Calculated properties

FeNi4 (Immm) | WC | net magnetization 1.05 μB/atom [expt.: Ni0.8Fe0.2 (alloy, Fm-3m): saturation moment per atom 1 μB]
NbVF6 (I4/mmm), uniaxially strained by +1% along [110], zero transverse strain | DFT (PBEsol) | net magnetization 0.00 μB/atom
Cs2CoRhS4 (Imm2) | DFT (PBEsol) | net magnetization 0.07 μB/atom
TiPt2Se4Te2 (P-3m1) | rVV10 | net magnetization 0.03 μB/atom
CoPd2In2 (P3m1) | hybrid DFT (HSE06) | net magnetization 0.41 μB/atom
Ca2Co3Ag (R-3m) | DFT (PBEsol) | net magnetization 0.58 μB/atom
Co4Rh (I4/m) | DFT (r2SCAN) | net magnetization 1.72 μB/atom
VTi3 (Fm-3m) | vdW-DF2 (remark: doubtful) | net magnetization 0.03 μB/atom
Ti2CuIn (P4/mmm) | r2SCAN+SOC | net magnetization 0.57 μB/atom
NiGa2Se4 (P-42m) | WC | net magnetization 0.25 μB/atom
Fe3GeAl2 (P4/mmm) | DFT (r2SCAN) (remark: doubtful: it relaxed to a cell whose proportions differ from the given one's by over 8%) | net magnetization 1.04 μB/atom
MnFeAl2 (P4/mmm), +2% biaxial strain in (100), no Poisson relaxation | hybrid DFT (HSE06) | net magnetization 1.50 μB/atom [expt.: unstrained MnFeAl2 (alloy, Pm-3m): saturation moment per atom 0.44 μB (2 K, SQUID)]
Sr2FeO2Cl2 (I4/mmm) | r2SCAN+rVV10 | net magnetization 0.53 μB/atom
As2CuO4 (P4/ncc) | DFT (PBEsol) (remark: not the ground state) | net magnetization 0.13 μB/atom [expt.: As2CuO4 (tetragonal trippkeite (schafarzikite type), P42/mbc): saturation moment per atom 0.15 μB (1.85 K, SQUID magnetization)]
Zr4FeNi (P4/mmm) | DFT-LDA | net magnetization 0.05 μB/atom
AuNi3 (Pm-3m) | DFT (r2SCAN) | net magnetization 0.54 μB/atom [expt.: Ni0.75Au0.25 (alloy, Fm-3m): saturation moment per atom 0.32 μB (quenched solid solution, from saturation magnetisation extrapolated to 0 K)]